Calculated properties

TiO2 (space group C2/m), on the lattice of ZrO2
functional: PBEsol+U
remark: doubtful: a control may not isolate what it is meant to, or may not be quite as described
calculated band gap: 2.7 eV
experiment: unstrained TiO2 (phase not stated): band gap 3.0 eV (bulk)

trigonal VWS3Se (space group P3m1)
functional: PW91
net magnetic moment: 0.1 μB per atom

As3Sb (space group Pm), at 0.5 GPa
functional: PET-OMAD-S+D3(BJ) (machine-learned potential)
remark: without LO-TO splitting
highest zone-center phonon frequency: 206 cm⁻¹

SnGeC12 (space group R3m)
functional: GFN1-xTB (tight binding)
remark: without LO-TO splitting
highest zone-center phonon frequency: 1235 cm⁻¹

SnSeS, sheet, +3% biaxial strain in its plane
functional: r2SCAN+D3(BJ)-ATM
energy relative to the unstrained cell: 19.60 meV/atom
mean in-plane stress, positive in tension: 2.414 N/m

rock-salt CdTe (space group Fm-3m)
functional: DFT (PBE)
volume: 29 Å³ per atom
experiment: CdTe (F-43m): volume 34.01 Å³/atom (diffraction)

Ge3Si (space group R3m)
functional: LAK
calculated smallest direct gap: 1.149 eV

cubic MnAg (space group Pm-3m)
functional: DFT (PBEsol)
remark: not the ground state
density: 8.576 g/cm³
mean distance to the nearest neighbour: 2.736 Å
lattice constant a: 3.159 Å
mean distance from the Mn site to its 8 nearest neighbours: 2.736 Å

tetragonal Rb2Hf2O5 (space group P4/mmm)
functional: DFT (PBE)
volume: 17 Å³ per atom

orthorhombic La2YTaO7 (space group Cmmm)
functional: SevenNet-0+D3(BJ) (machine-learned potential)
shear modulus (Hill average): 66.99 GPa
Young's modulus (Hill average): 172.8 GPa
Poisson's ratio (Hill average): 0.290
longitudinal speed of sound in a polycrystal: 5.785 km/s
transverse speed of sound in a polycrystal: 3.147 km/s
elastic Debye temperature: 426.5 K

YSc2AlN4 (space group P4mm)
functional: MACE-MPA-0 (machine-learned potential)
formation energy: -1.5 eV per atom

Heusler LiPd2Ge (space group Fm-3m)
functional: MACE-MPA-0 (machine-learned potential)
volume: 14 Å³ per atom

trigonal TiSi2NbC4 (space group P3m1), -0.8% biaxial strain in the (0001) plane
functional: DFT (PBEsol)
volume: 12 Å³ per atom

rhombohedral ordered Ga0.8Al0.2P0.2As0.8 (space group R3m)
functional: DFT (PBEsol)
lattice constant a: 3.974 Å
lattice constant c: 48.68 Å
density: 4.763 g/cm³
mean distance to the nearest neighbour: 2.421 Å
shortest distance from P to its first shell of neighbours: 2.358 Å
longest distance from P to its first shell of neighbours: 2.408 Å

orthorhombic FeCoPtNi (space group Pmm2), -0.8% uniaxial strain along [010]
functional: DFT (r2SCAN)
net magnetic moment: 1.5 μB per atom
experiment: unstrained FeCoPtNi (alloy, Fm-3m): saturation moment per atom 1.452 μB (50 K, isothermal magnetization)

Li2NiAs2 (space group Cmcm)
functional: DFT (LDA)
volume: 16 Å³ per atom